Q: What does DFT (r2SCAN) give for monoclinic Fe₂SnAgF₉ (C2/c, monoclinic)?
A: The net magnetization is 0.00 μB/atom.

Task: estimate the DFT-PBEsol result for orthorhombic Ti₂HfBaO₇ (Imma, orthorhombic) (P = 16 GPa).
Answer: conduction-band effective mass 0.89 m_0

In experiments on CuGaSe2 (I-42d), the volume is 21.76 Å³/atom (293 K, diffraction).
Task: estimate the SevenNet-l3i5+D3(BJ) (machine-learned potential) result for chalcopyrite CuGaSe2 (I-42d).
Answer: volume 21.7 A^3/atom

Task: estimate the DFT-PBEsol result for monoclinic HfO₂ (P2₁/c, monoclinic) (-1% (010) biaxial strain).
Answer: ΔE vs. the undeformed cell 2.089 meV atom⁻¹ and mean in-plane stress σ∥ (positive = tensile) -2.603 GPa

Task: estimate the DFT (r2SCAN) result for orthorhombic ZrTi₂Ba₃O₉ (Cmmm, orthorhombic) (-1.6% (001) biaxial strain).
Answer: calculated minimum direct band gap 2.613 eV

Task: estimate the DFT-PBE result for 1T-NbSe₂ (in the unit cell of CrSe₂).
Answer: N(E) within ~0.2 eV of EF 0.717 states/eV per atom and Fermi velocity averaged over the Fermi surface 3.959 10⁵ m/s

Q: What does DFT (LDA) give for Al7PAs6 (Imm2)?
A: The hole effective mass mh* harmonically averaged over directions is 0.372 m_0.

Experimentally, NaBO2 (R-3c) has a volume of 11.08 Å³/atom (diffraction).
Task: estimate the MACE-MPA-0 (machine-learned potential) result for orthorhombic NaBO₂ (Amm2, orthorhombic).
Answer: volume 11.5 A^3/atom

Q: What does PET-OMat-S (machine-learned potential) give for tetragonal Nb₂Ta₂CN₃ (P4/mmm, tetragonal) (P = 6 GPa)?
A: The volume is 10.8 A^3/atom.

In the lab, KNO3 (R3m) shows a volume of 15.92 Å³/atom (diffraction).
Task: estimate the LAK result for gamma-KNO₃ (remark: doubtful: it relaxed to a cell whose proportions differ from the given one's by over 8%).
Answer: volume 14.1 A^3/atom

Q: What does SevenNet-l3i5 (machine-learned potential) give for InGaPSb (R3m) (+1.5% uniaxial strain along [0001])?
A: The volume is 28.4 A^3/atom.

Q: What does DFT (r2SCAN) give for cubic perovskite BaNbO3 (Pm-3m) (remark: doubtful)?
A: The N(E) within ~0.2 eV of EF is 0.244 states/eV per atom.

Task: estimate the DFT-PBEsol result for CsEuGa4H4 (P2/m).
Answer: unit-cell edge length a 5.133 Å, lattice constant b 4.309 Å, cell length c 7.682 Å, ρ_calc 5.548 g/cc, nearest-neighbor distance averaged over all atoms 1.869 Å and conventional unit cell angle β 90.08 deg

Q: What does DFT-PBEsol give for hexagonal ZrSiC₂ (P6₃mc, hexagonal)?
A: The conduction-band effective mass is 0.45 m_0.

Q: What does vdW-DF-cx give for orthorhombic AlGa₃B₂N₆ (Amm2, orthorhombic)?
A: The calculated minimum direct band gap is 2.184 eV.

Q: What does DFT-PBEsol give for tetragonal TiHfSr₃O₇ (I4mm, tetragonal) (+0.75% strain applied along the [001] axis)?
A: The unit-cell edge length a is 4.000 Å, the cell length c is 20.60 Å, the ρ_calc is 6.059 g/cc, the nearest-neighbor distance averaged over all atoms is 2.129 Å, the minimum first-shell distance around O is 1.925 Å and the distance from O to its farthest first-shell neighbor is 2.101 Å.

Q: What does PBE+D3(BJ) give for rhombohedral TlLuPI (R3m, rhombohedral) (-2.4% (0001) biaxial strain)?
A: The (0001) out-of-plane strain is 1.741 %.

Q: What does DFT-PBEsol give for orthorhombic AlGa₂InSb₄ (Pmm2, orthorhombic)?
A: The arithmetic mean of the Voigt and Reuss shear moduli is 27.18 GPa, the Hill-averaged Young's modulus is 69.04 GPa, the Poisson's ratio νH in the Hill approximation is 0.270, the Vickers hardness HV from an empirical formula is 4.104 GPa and the polycrystalline longitudinal sound velocity is 4.041 km s⁻¹.

Task: estimate the PBE+D3(BJ) result for ice VIII (H2O) (I41/amd) (+0.5% biaxial strain in the (001) plane).
Answer: ΔE vs. the undeformed cell -0.093 meV atom⁻¹ and mean in-plane stress σ∥ (positive = tensile) 0.292 GPa

Task: estimate the DFT (LDA) result for monoclinic ZnSnSeTe (Pm, monoclinic) (remark: without LO-TO splitting).
Answer: maximum zone-center phonon frequency (no LO-TO splitting) 232 cm⁻¹

Task: estimate the DFT-PBEsol result for trigonal Al₅InAs₆ (P3m1, trigonal) (remark: doubtful).
Answer: static dielectric constant 12.3

When SnBa2O4 (I4/mmm) is measured, the volume is 16.17 Å³/atom (diffraction).
Task: estimate the DFT-PBE result for tetragonal SnBa₂O₄ (I4/mmm, tetragonal).
Answer: volume 17.1 A^3/atom

Task: estimate the SCAN result for tetragonal TaK₃O₈ (I4̄2m, tetragonal).
Answer: hole effective mass mh* harmonically averaged over directions 3.909 m_0

Task: estimate the DFT (r2SCAN) result for a sheet of SnSb2Te4 (+0.75% biaxial strain in its plane).
Answer: conduction-band effective mass 0.11 m_0

Task: estimate the HSE06+D3(BJ)-ATM result for Sc2InGaO6 (R3) (-2% biaxial strain in the (11-20) plane).
Answer: calculated minimum direct band gap 5.614 eV

Task: estimate the DFT-PBEsol result for GeSi3O8 (Immm) (-3% uniaxial strain along [010]).
Answer: unit-cell edge length a 5.514 Å, lattice constant b 5.802 Å, cell length c 6.015 Å, ρ_calc 4.915 g/cc, nearest-neighbor distance averaged over all atoms 1.771 Å and minimum first-shell distance around Si 1.747 Å

Measurements on BP (F-43m) find a volume of 11.68 Å³/atom (diffraction).
Q: What does GFN1-xTB (tight binding) give for wurtzite BP?
A: The volume is 12.0 A^3/atom.

Q: What does DFT-PBEsol give for cubic Fe₄ScY (F4̄3m, cubic)?
A: The N(E) within ~0.2 eV of EF is 0.821 states/eV per atom, the spin polarisation of the electronic states near the Fermi level is 9.92 % and the maximum site-projected spin moment is 1.600 μ_B.

Task: estimate the GFN1-xTB (tight binding) result for Si2GeSn (Cm).
Answer: volume 24.6 A^3/atom

Q: What does DFT (r2SCAN) give for orthorhombic TiTa₂HfO₈ (Cmmm, orthorhombic)?
A: The N(E) within ~0.4 eV of EF is 0.302 states/eV per atom, the spin polarisation of the electronic states near the Fermi level is 58.12 % and the maximum site-projected spin moment is 0.837 μ_B.

Q: What does PET-OMat-S+D3(BJ) (machine-learned potential) give for pyrite-type MgTe₂ (Pa3̄, cubic) (+1.5% biaxial strain parallel to (111), zero out-of-plane strain) (remark: without LO-TO splitting)?
A: The maximum zone-center phonon frequency (no LO-TO splitting) is 221 cm⁻¹.

Q: What does RPBE give for trigonal InCuNi (P3m1, trigonal)?
A: The volume is 15.5 A^3/atom.